| Crystal | Symmetry | Functional | Cell volume per atom [A^3/atom] | expt. |
|---|---|---|---|---|
| ZrGa | I41/amd | DFT-r2SCAN | 19.2 | volume 19.20 Å³/atom (diffraction) |
| Ba3SiI2 | No. 70 | r²SCAN+rVV10 | 43.4 | volume 43.50 Å³/atom (diffraction) |
| NbNiSi | No. 62 | r²SCAN+rVV10 | 13.3 | - |
| CaRh3Si2 | No. 191 | DFT-r2SCAN | 16.1 | - |